- GeHfO<sub>3</sub> (space group Pm-3m): DFT (PBEsol) computed lowest direct bandgap 1.833 eV
- WVO4 (space group I-4m2): PW91 electronic DOS in a window of about ±0.2 eV centered on the Fermi energy 0.493 states/eV per atom, spin polarization around the Fermi energy 77.07 %, maximum site-projected spin moment 1.942 μB
- neodymium vanadium oxide (Nd<sub>2</sub>V<sub>2</sub>O<sub>7</sub>) (space group Fd-3m), (001) biaxial strain, ε = -3%: DFT (PBEsol) magnetic moment per atom 0.73 μB/atom
- indium gallium aluminum oxide (In<sub>2</sub>GaAlO<sub>6</sub>) (space group Cm): DFT (PBE) (remark: doubtful) hole effective mass (harmonic mean over directions) 3.492 m0
- cadmium manganese selenide (Cd<sub>3</sub>MnSe<sub>4</sub>) (space group Pmm2): DFT (PBE) (remark: doubtful: it includes the strain energy of another functional's geometry) enthalpy of formation -0.54 eV per atom
- In3GaAl4O12 (space group R3), at 5 GPa: DFT (PBEsol) a-axis lattice constant 5.049 Å, cell parameter along the c axis 26.37 Å, crystal density 6.109 g/cc, avg. NN distance r<sub>NN</sub> 1.908 Å, shortest center-to-vertex distance in the O coordination polyhedron 1.858 Å, distance from O to its farthest first-shell neighbor 2.259 Å
- VSiC2 (space group P63mc), on the lattice of WSiC2: DFT-LDA electronic DOS in a window of about ±0.2 eV centered on the Fermi energy 0.545 states/eV per atom
- Ti<sub>2</sub>V<sub>2</sub>Si<sub>3</sub>Pd (space group Pm): PET-OMat-S (machine-learned potential) volume 14.7 Å^3/atom
- hcp Sn (space group P6<sub>3</sub>/mmc): optB88-vdW frequency of the lowest Γ-point optical mode (negative values denote imaginary frequencies) 29.86 cm^-1
- Nb-W-Mo compound NbW<sub>2</sub>Mo<sub>2</sub> (space group Fmmm), uniaxial strain ∥ [100]: +2%, transverse dimensions constant: DFT (PBE) electronic DOS in a window of about ±0.2 eV centered on the Fermi energy 0.495 states/eV per atom, energy difference ΔE with respect to the unstrained lattice 8.229 meV per atom, uniaxial normal stress (compression negative) 8.376 GPa
- Rh-Cu-Al compound RhCuAl<sub>2</sub> (space group P4mm), (001) biaxial strain, ε = +2%: DFT (PBE) (remark: doubtful) out-of-plane strain normal to (001) -1.459 %
- Hf3TiO8 (space group P2/m), at 6 GPa: r²SCANh computed lowest direct bandgap 3.736 eV
- Ta2NbSe2Te4 (space group Cm), +1.5% uniaxial strain along [001]: PBE+D3(BJ) distance from Nb to its farthest first-shell neighbor 3.168 Å, ⟨ε<sub>⊥</sub>⟩ -0.314 %
- SnSiC2 (space group P-4m2), on the lattice of GeSiC2: r²SCAN0 computed VBM–CBM gap 2.82 eV
- hexagonal diamond Si, (0001) biaxial strain, ε = +1.5%: MACE-MPA-0 (machine-learned potential) volume 21.1 Å^3/atom; vs expt.: unstrained Si (Fd-3m): volume 20.02 Å³/atom (diffraction)
- titanium niobium nitride (Ti<sub>2</sub>NbN<sub>3</sub>) (space group Immm): DFT (PBEsol) a-axis lattice constant 3.011 Å, cell length b 4.270 Å, cell parameter along the c axis 9.071 Å, crystal density 6.568 g/cc, avg. NN distance r<sub>NN</sub> 2.107 Å
- CoAgAl2 (space group P4/mmm): SevenNet-l3i5 (machine-learned potential) modulus of rigidity (Hill average) 33.46 GPa, E<sub>Hill</sub> 92.39 GPa, elastic stiffness c11 205.9 GPa, elastic stiffness c12 122.5 GPa, elastic stiffness c13 102.7 GPa, elastic stiffness c33 135.4 GPa
- purple gold (AuAl<sub>2</sub>): DFT (PBE) elastic stiffness c44 49.25 GPa, Poisson's ratio from the Hill-averaged bulk and shear moduli 0.338, longitudinal sound speed in the polycrystalline material 4.565 km s⁻¹, transverse acoustic velocity v<sub>T</sub> in polycrystalline form 2.260 km s⁻¹, Θ<sub>D</sub> (elastic) 285.0 K; vs expt.: Debye temperature 297 K (CaF2 type, calorimetric, from 1.4-4.2 K heat capacity, low-temperature calorimetry)
- magnesium gallium vanadium phosphide (Mg<sub>2</sub>GaVP<sub>4</sub>) (space group I-4), (100) biaxial strain, ε = +1%: PET-OMAD-S (machine-learned potential) (remark: without LO-TO splitting) highest Γ-point phonon frequency 417 cm^-1
- SnSSe, 2D sheet: RPBE (remark: without LO-TO splitting) highest Γ-point phonon frequency 307 cm^-1
- Pt-Pd-Cu-Al compound PtPd<sub>3</sub>CuAl<sub>3</sub> (space group P4mm): DFT (PBE) volume 14.3 Å^3/atom
- C, sheet, -1.5% biaxial strain in its plane: rSCAN (remark: doubtful) work function 4.19 eV
- cadmium manganese oxide (CdMn<sub>2</sub>O<sub>4</sub>) (space group I4<sub>1</sub>/a): DFT (PBEsol) (remark: not the ground state) magnetic moment per atom 1.14 μB/atom
- KBaTi2O6 (space group P4/mmm): WC electronic DOS in a window of about ±0.2 eV centered on the Fermi energy 0.483 states/eV per atom
- lead hafnium oxide (PbHfO<sub>3</sub>) (space group Amm2), (100) biaxial strain, ε = +2.4%: DFT (PBEsol) volume 14.6 Å^3/atom; vs expt.: unstrained PbHfO3 (Pbam): volume 14.12 Å³/atom (diffraction)
- hafnium palladium selenide (HfPdSe<sub>4</sub>) (space group P2/m): DFT-LDA (remark: doubtful: it includes the strain energy of another functional's geometry) enthalpy of formation -0.72 eV per atom
- Rb2MnSe2 (space group Ibam), +1.8% shear strain between [010] and [100]: DFT-LDA maximum site-projected spin moment 4.624 μB
- Sr<sub>2</sub>SbCl (space group P4/mmm): DFT (PBEsol) enthalpy of formation -1.55 eV per atom
- Ru<sub>2</sub>CuP<sub>2</sub>I<sub>2</sub> (space group F-43m), -1% uniaxial deformation along [111]: DFT (PBE) (remark: doubtful) uniaxial normal stress (compression negative) -1.000 GPa
- WV<sub>2</sub>CN<sub>2</sub> (space group Amm2), (001) biaxial strain, ε = +4.5%: DFT (PBEsol) volume 9.7 Å^3/atom
- Al<sub>4</sub>P<sub>3</sub>As (space group R3m), under +3% shear between [0001] and [11-20]: HSEsol computed lowest direct bandgap 2.776 eV
- Fe-Co-Pt compound Fe<sub>5</sub>Co<sub>3</sub>Pt<sub>2</sub> (space group R-3m): DFT (PBE) electronic DOS in a window of about ±0.2 eV centered on the Fermi energy 1.171 states/eV per atom, spin polarization around the Fermi energy -74.44 %, maximum site-projected spin moment 2.908 μB